compound & space group & system & experiment & method & remark & result \\
\hline
CsRbH2Cl4 & I422 & (100) surface, 3.6 Å film & - & DFT-HSE06 & - & slab thickness between the outermost nuclei 1.615 angstrom; smallest interatomic separation 1.555 angstrom \\
FePt3Ni2 & Cmmm & neutral Ni-on-Fe antisite, 36-atom cell & - & DFT-r2SCAN & - & avg. 1NN radial relaxation around the defect (+ outward, − inward) -0.006 angstrom; largest host-atom relaxation distance 0.071 angstrom \\
CsAsH & C2/m & V_H^0 defect, cell size N_atoms = 54 & - & mBEEF & - & calculated largest energy gap near the Fermi level 0.845 eV; calculated highest occupied to lowest unoccupied eigenvalue gap 0.351 eV \\
SrRuFeGe2 & I-4m2 & - & - & DFT-r2SCAN & - & lattice constant a 4.063 angstrom; lattice parameter c 11.36 angstrom \\
InAl5N3P3 & P3m1 & V_P^0 defect (next to 1 Al and 3 In), pure-element reservoirs, 48-atom supercell & - & DFT-PBEsol & - & E_f -0.67 eV \\
HfZr2Ru9C3 & P-3m1 & - & - & DFT-r2SCAN & - & density of states within about 0.4 eV of the Fermi energy 0.306 states/eV per atom; formation energy referenced to the Pm-3m phases of HfRu3C and ZrRu3C 0.461 meV/atom \\
Ta5W4Pt & P4/mmm & (101) surface, 12.7 Å film & - & DFT (LDA) & - & density of states within about 0.2 eV of the Fermi energy 0.794 states/eV per atom \\
V4InC2As & P-6m2 & Ti_V defect (site 2 of 2), 1 of 16 replaced & - & DFT-r2SCAN & - & lattice constant a 3.066 angstrom; lattice parameter c 12.40 angstrom; average bond length at the dopant site (3 nearest neighbors) 2.089 angstrom; volumetric strain based on volume per atom 0.836 % \\
ScAl2 & P6_3/mmc & - & - & DFT (LDA) & - & density of states within about 0.4 eV of the Fermi energy 0.614 states/eV per atom \\
TeBiCl & Cmc2_1 & - & TeBiCl (polar hexagonal layered, P63mc): band gap = 0.7 eV (optical spectroscopy) & r2SCAN+rVV10 & - & calculated energy gap 1.59 eV \\
SrPb2Te3 & P-3m1 & Sr_Pb^0 defect, pure-element reservoirs, 24-atom supercell & - & DFT (LDA) & doubtful: it includes the strain energy of another functional's geometry & E_f -2.88 eV \\
La2Au4GaSi3 & P-4m2 & Pb_Si defect (4-fold site), 1 of 12 replaced & - & DFT-PBEsol & - & energy of substitution 0.81 eV \\
Mg2RuGa(10-10) surface & P6_3/mmc & film thickness 11.2 Å & - & DFT-HSE06 & - & density of states within about 0.2 eV of the Fermi energy 0.491 states/eV per atom \\
KBiSSe(11-20) surface & R3m & film thickness 6.2 Å & - & HSE12s & - & E_vac − E_CBM 3.21 eV \\
Rb2MgCdF6 & Fm-3m & V_F^0 defect, cell size N_atoms = 30 & - & DD-RSH-CAM & - & calculated largest energy gap near the Fermi level 6.201 eV; calculated highest occupied to lowest unoccupied eigenvalue gap 3.395 eV; total spin moment per cell 1 Bohr magnetons; highest spin moment of any atom 0.173 Bohr magnetons \\
Mg6CrNiO8 & P4/mmm & - & - & DFT-r2SCAN & - & lattice constant a 4.236 angstrom; lattice parameter c 8.368 angstrom \\
Na2UO3 & C2/m & - & - & DFT-PBEsol & - & average volume per atom 14.0 Å3/atom \\
Ba3Zn4Ge2 & C2/m & neutral B interstitial, 27-atom cell & - & HSEsol+SOC & - & density of states within about 0.4 eV of the Fermi energy 0.422 states/eV per atom \\
CaFe2Al3 & Cmcm & neutral Al vacancy (7-fold site), 24-atom cell, from the pure elements & - & DFT-PBEsol & - & E_f 2.76 eV \\
Ta2PtPd4(100) surface & C2/m & film thickness 8.9 Å & - & TM & - & workfunction 4.54 eV \\
UFe6Ge6 & P6/mmm & Si_Ge defect (site 3 of 3), 16.7% Si doping & - & HSE12s & - & density of states within about 0.4 eV of the Fermi energy 0.338 states/eV per atom; spin polarisation near the Fermi level -17.96 %; total spin moment per cell 18.5 Bohr magnetons; highest spin moment of any atom 3.164 Bohr magnetons \\
Sc6Te2Se & C2/m & - & - & DFT-PBEsol & - & enthalpy of formation -0.96 eV per atom \\
CoNi3Al4 & C2/m & Cu_Co defect, 1 of 4 replaced & - & DFT-HSE06 & doubtful: it includes the strain energy of another functional's geometry & energy of substitution 0.78 eV \\
Hf2PdNi3Al2 & P3m1 & Pd_i^0 defect, pure-element reservoirs, 32-atom supercell & - & mBEEF & doubtful: it includes the strain energy of another functional's geometry & E_f -0.08 eV \\